| Formula | Space group | System | Method | Result | measured |
|---|---|---|---|---|---|
| CsClF6 | R-3 | - | PET-MAD-S 1.6+D3(BJ) (machine-learned potential) | K_0 19 GPa | - |
| PbHfSiO5 | C2/c | under biaxial strain of -1.5% in the (100) plane | r²SCAN | distance from oxygen to the furthest atom in its first coordination sphere 1.973 angstrom; out-of-plane strain normal to (100) 0.632 % | - |
| massicot (lead monoxide) | - | - | r²SCAN | onset energy of strong light absorption (abs. coeff. 10/μm) 2.995 eV; reflectivity at 589 nm 21.82 %; n at 589 nm 2.753; extinction coefficient at 589 nm 0.000; n at 193 nm 1.923; extinction coefficient at 193 nm 1.556 | refractive index = 2.61 (mineral optics) |
| Sb4AlP5 | I-4m2 | - | HSE06 | theoretical bandgap energy 0.00 eV | - |